Computed values

Experimentally, unstrained ZnO (P63mc) has a band gap of 3.37 eV (300 K). We ran PW91 on B4 ZnO (+0.75% isotropic strain within the (0001) plane) and found that its calculated band gap is 0.85 eV. When AlBN₂ in R3m (+3% isotropic strain within the (0001) plane) is calculated with GW (G₀W₀@PBEsol), the calculated band gap is 4.47 eV. When ordered Sn₀.₁₂₅Si₀.₈₇₅ in P4̄m2 (at the lattice parameters of GeSi₇) is calculated with SCAN, the calculated band gap is 0.34 eV. We ran DFT-LDA on half-Heusler LuPtSb in F-43m (remark: doubtful: so small a gap may close between the k-points) and found that its calculated band gap is 0.09 eV. Experimentally, unstrained BaF2 (Fm-3m) has a band gap of 10.5 eV. We ran B3LYP on cubic BaF₂ in Fm3̄m (-3% isotropic strain within the (111) plane) and found that its calculated band gap is 9.21 eV. Measurements on SrSnP (P4/nmm) find a band gap of 0 eV (a metal, no gap). We ran HSE on the strontium tin phosphide SrSnP in P4/nmm and found that its calculated band gap is 0.00 eV. When CaSn in Cmcm is calculated with r²SCAN, the calculated band gap is 0.00 eV. We ran DFT-LDA on the palladium boride PdB in Pnma (at the lattice parameters of CoB) and found that its calculated band gap is 0.00 eV. We ran HSE on Ca3NSb in Pm-3m and found that its calculated band gap is 1.12 eV. We ran optB88-vdW on intermetallic LaGa₂ in P6/mmm (at the lattice parameters of YGa₂) and found that its calculated band gap is 0.00 eV. In experiments on SiC (3C, zincblende, F-43m) at ambient pressure, the band gap is 2.4 eV (298 K). We ran GW (G₀W₀@PBE) on zinc-blende SiC (at p = 5 GPa) and found that its calculated band gap is 2.21 eV. Measurements on unstrained In0.5Ga0.5P (phase not stated) find a band gap of 1.8 eV. When CuAu-type In₀.₅Ga₀.₅P ((001) biaxial strain, ε∥ = +2%, ε⊥ = 0) is calculated with HSE06@PBE, the calculated band gap is 1.49 eV. In the lab, Mg0.5Zn0.5O (alloy) shows a band gap of 4.5 eV (film). We ran GGA-PBEsol on ordered Mg₀.₅Zn₀.₅O in R3m (+0.75% isotropic strain within the (0001) plane) and found that its calculated band gap is 1.62 eV. When delafossite InCuO2 in R-3m is calculated with WC, the calculated band gap is 0.36 eV. We ran GW (G₀W₀@PBE) on ordered Ge₀.₅Si₀.₅C in P4̄m2 (+1% axial strain in the [001] direction) and found that its calculated band gap is 2.14 eV. We ran HSE06@PBE on ordered Mg₀.₅Zn₀.₅S₀.₅Se₀.₅ in Pmm2 (+0.8% isotropic strain within the (010) plane) and found that its calculated band gap is 3.09 eV.